First-principles data

In experiments on K (Im-3m), a = 5.344 Å. DFT-PBEsol predicts that bcc elemental potassium (remark: doubtful) has a lattice constant a of 5.210 Å, a mean distance to the nearest neighbour of 4.512 Å, a shortest distance from K to its first shell of neighbours of 4.512 Å and a longest distance from K to its first shell of neighbours of 4.512 Å.

DFT-PBEsol gives Hf2N2S [P-3m1, No. 164] (at 9 GPa) a lattice constant a of 3.508 Å, a lattice constant c of 6.221 Å, a density of 10.45 g/cm³, a mean distance to the nearest neighbour of 2.203 Å, a shortest distance from S to its first shell of neighbours of 2.724 Å and a longest distance from S to its first shell of neighbours of 3.038 Å.

Experimentally, unstrained C (graphite, P63/mmc) has a density of 2300 kg/m³ (293 K). Experimentally, unstrained C (graphite, hP4, P63/mmc) has a = 2.461, c = 6.709 Å (298 K). rev-vdW-DF2 predicts that graphite (C) [P63/mmc] (+1.5% biaxial strain in the (0001) plane) has a lattice constant a of 2.505 Å, a lattice constant c of 6.639 Å, a density of 2.211 g/cm³, a mean distance to the nearest neighbour of 1.446 Å, a shortest distance from C to its first shell of neighbours of 1.446 Å and a longest distance from C to its first shell of neighbours of 1.446 Å.

In the lab, Cr (Im-3m) shows a = 2.88 Å (bcc, 298 K) and a density of 7.19 g/cm³ (wrought metal). DFT-PBEsol gives α-elemental chromium (remark: doubtful) a lattice constant a of 2.814 Å, a density of 7.748 g/cm³, a mean distance to the nearest neighbour of 2.437 Å and a mean distance from Cr to its 8 nearest neighbours of 2.437 Å.

When YB2 (P6/mmm) is measured, a = 3.304, c = 3.843 Å (polycrystal, X-ray diffraction) and the density is 5.05 g/cm³ (AlB2 type, calculated from lattice parameters). DFT-PBEsol predicts that AlB2-type yttrium diboride has a lattice constant a of 3.274 Å, a lattice constant c of 3.823 Å, a density of 5.172 g/cm³, a mean distance to the nearest neighbour of 2.156 Å, a shortest distance from Y to its first shell of neighbours of 2.688 Å and a longest distance from Y to its first shell of neighbours of 2.688 Å.

Measurements on Rh (Fm-3m) find a = 3.8 Å (cubic close packed, electrolytically deposited) and a density of 12.4 g/cm³ (fcc, 298 K). DFT-PBEsol gives fcc elemental rhodium a lattice constant a of 3.780 Å, a density of 12.65 g/cm³, a mean distance to the nearest neighbour of 2.673 Å and a mean distance from Rh to its 12 nearest neighbours of 2.673 Å.

DFT-PBEsol predicts that ordered Si0.5Ge0.25Sn0.25 [P-4m2, No. 115] (biaxial ε∥ = -1%, (001) plane) has a lattice constant a of 4.034 Å, a lattice constant c of 5.836 Å, a density of 4.327 g/cm³, a mean distance to the nearest neighbour of 2.459 Å, a shortest distance from Ge to its first shell of neighbours of 2.426 Å and a longest distance from Ge to its first shell of neighbours of 2.426 Å.

In experiments on AlCu (body-centered orthorhombic), the density is 5.13 g/cm³. DFT-PBEsol predicts that AlCu [P-6m2] has a lattice constant a of 2.753 Å, a lattice constant c of 4.030 Å, a density of 5.682 g/cm³ and a mean distance to the nearest neighbour of 2.566 Å.

In the lab, La2O3 (P-3m1) at ambient pressure shows a density of 6500 kg/m³, or 6.5 g/cm³. In the lab, La2O3 (hP5, P-3m1) at ambient pressure shows a = 3.94 Å. DFT-PBEsol predicts that hexagonal lanthanum sesquioxide (at 2.5 GPa) has a lattice constant a of 3.891 Å, a lattice constant c of 5.955 Å, a density of 6.929 g/cm³, a mean distance to the nearest neighbour of 2.406 Å, a shortest distance from La to its first shell of neighbours of 2.339 Å and a longest distance from La to its first shell of neighbours of 2.674 Å.

In the lab, BAs (zincblende, F-43m) at ambient pressure shows a = 4.772 Å and a density of 5.22 g/cm³ (300 K). DFT-PBEsol gives cubic boron monoarsenide (at 3 GPa) a lattice constant a of 4.748 Å, a density of 5.319 g/cm³, a mean distance to the nearest neighbour of 2.056 Å, a shortest distance from B to its first shell of neighbours of 2.056 Å, a longest distance from B to its first shell of neighbours of 2.056 Å and a change in volume of -2.017 %.

DFT-PBEsol predicts that GaBP2 [P3m1, No. 156] (biaxial ε∥ = +1%, (0001) plane) has a lattice constant a of 3.522 Å, a lattice constant c of 5.891 Å, a density of 3.739 g/cm³, a mean distance to the nearest neighbour of 2.082 Å, a shortest distance from P to its first shell of neighbours of 1.975 Å and a longest distance from P to its first shell of neighbours of 2.335 Å.

In experiments on unstrained In (A6, I4/mmm), the density is 7.31 g/cm³ (298 K). In experiments on unstrained In (face-centred tetragonal, I4/mmm), a = 4.594 Å (face-centred tetragonal cell). DFT-PBEsol predicts that face-centered tetragonal indium metal (biaxial ε∥ = +1.5%, (110) plane) has a lattice constant a of 3.345 Å, a lattice constant c of 4.558 Å, a density of 7.486 g/cm³, a mean distance to the nearest neighbour of 3.242 Å, a shortest distance from In to its first shell of neighbours of 3.242 Å and a longest distance from In to its first shell of neighbours of 3.345 Å.

DFT-PBEsol predicts that ordered Mg0.5Zn0.5Se [P3m1, No. 156] has a lattice constant a of 4.085 Å, a lattice constant c of 6.712 Å, a density of 4.238 g/cm³, a mean distance to the nearest neighbour of 2.475 Å, a shortest distance from Zn to its first shell of neighbours of 2.443 Å and a longest distance from Zn to its first shell of neighbours of 2.483 Å.

In experiments on BP (cubic, F-43m) at ambient pressure, the density is 2.97 g/cm³ (theoretical density). In experiments on BP (zincblende, F-43m) at ambient pressure, a = 4.538 Å (298 K). DFT-PBEsol predicts that cubic boron monophosphide (at 5 GPa) has a lattice constant a of 4.476 Å, a density of 3.095 g/cm³, a mean distance to the nearest neighbour of 1.938 Å, a shortest distance from P to its first shell of neighbours of 1.938 Å, a longest distance from P to its first shell of neighbours of 1.938 Å and a change in volume of -2.757 %.

As measured, unstrained LaAuGe (P63mc) has a = 4.462, c = 8.161 Å (diffraction). DFT-r2SCAN predicts that LaAuGe [P63mc] (+0.8% uniaxial strain along [0001]) has a lattice constant a of 4.481 Å, a lattice constant c of 8.281 Å, a density of 9.422 g/cm³, a mean distance to the nearest neighbour of 2.803 Å, a shortest distance from Ge to its first shell of neighbours of 2.600 Å and a longest distance from Ge to its first shell of neighbours of 2.600 Å.

In the lab, unstrained SiO2 (P3221) shows a = 4.98, c = 5.46 Å (diffraction). In the lab, unstrained SiO2 (α-quartz (low quartz), P3121) shows a density of 2.65 g/cm³. DFT-PBEsol predicts that α-quartz silicon(IV) oxide (biaxial ε∥ = -1.2%, (0001) plane) has a lattice constant a of 4.899 Å, a lattice constant c of 5.465 Å, a density of 2.635 g/cm³, a mean distance to the nearest neighbour of 1.620 Å, a shortest distance from Si to its first shell of neighbours of 1.620 Å and a longest distance from Si to its first shell of neighbours of 1.625 Å.